Computed values

MnAl2O4 spinel (Fd-3m)
functional: MS2
bulk modulus: 197 GPa
experiment: bulk modulus 200 GPa (single crystal, Brillouin scattering)